First-principles data

monoclinic ZnAgF4 [P21/c] by r2SCAN → calculated smallest direct gap 0.96 eV
hexagonal B2O3 [P-6] by r2SCANh → atomic volume 13.6 A^3/atom [measured: B2O3 (P3121): volume 9.05 Å³/atom (diffraction)]
monoclinic RuNiSi2(101) surface [P21], without spin polarization by r2SCAN → work function 5.05 eV
orthorhombic AlPt2Ba2 [Immm] by r2SCAN → atomic volume 26.7 A^3/atom
tetragonal Bi2AgCa [P4/nmm] by r2SCAN+rVV10 → magnetic moment 0.00 μB/atom
rhombohedral Ag3Cs3Sb2 [R-3m], substitutional Pd impurity at the Ag site by the study of a defect (r2SCAN+rVV10, against HSE06's band edges, with one trapped carrier's self-interaction removed) → formation energy of the defect with the Fermi level at mid-gap, under growth conditions that favour it 0.77 eV
orthorhombic WNdN3 [Pca21] by r2SCAN → modulus of rigidity 76 GPa, Young's modulus E 203 GPa
orthorhombic Sc2Ca2O5 [Cmcm] by r2SCAN+rVV10 → theoretical density 3.76 g/cm^3, energy above the convex hull of competing phases 36 meV atom⁻¹, atomisation energy per atom 6.63 eV/atom
rhombohedral Ac3KGeTe3 [R3m] by r2SCAN+rVV10 → atomic volume 38.6 A^3/atom
monoclinic Sc8Se3S4 [C2/m] by r2SCAN → magnetic moment 0.00 μB/atom
orthorhombic UNaCsS3 [Cmcm] by r2SCAN+rVV10 → calculated E_gap 0.85 eV
trigonal Mo4Ba5O15 [P-3m1] by r2SCAN → modulus of rigidity 68 GPa, Young's modulus E 173 GPa
Ti4CuAu3 [Pmm2], (001) surface by PBEsol → surface formation energy 1.86 J/m2
HgCd3O4 [Pmn21], interstitial O by r2SCAN → Eb of one added O atom -1.06 eV, partial atomic volume of a single added O atom 5.6 Å³, total magnetic moment of the cell with one extra O atom relative to the pristine cell 0.00 Bohr magnetons
monoclinic NiN2O6 [P21/c] by r2SCAN+U+rVV10 → atomic volume 10.2 A^3/atom [measured: NiN2O6 (Pa-3): volume 10.85 Å³/atom (diffraction)]
cubic V2Cu5NaO12 [Pn-3] by r2SCAN → compression modulus 197 GPa